Computed values

| Crystal | Functional | Luminescence energy of divalent manganese [eV] |
|---|---|---|
| portlandite (Ca(OH)₂) | a hybrid's calculation of manganese's light (HSE06 ΔSCF on r2SCAN+U's structure, scaled to measurement) | 1.63 |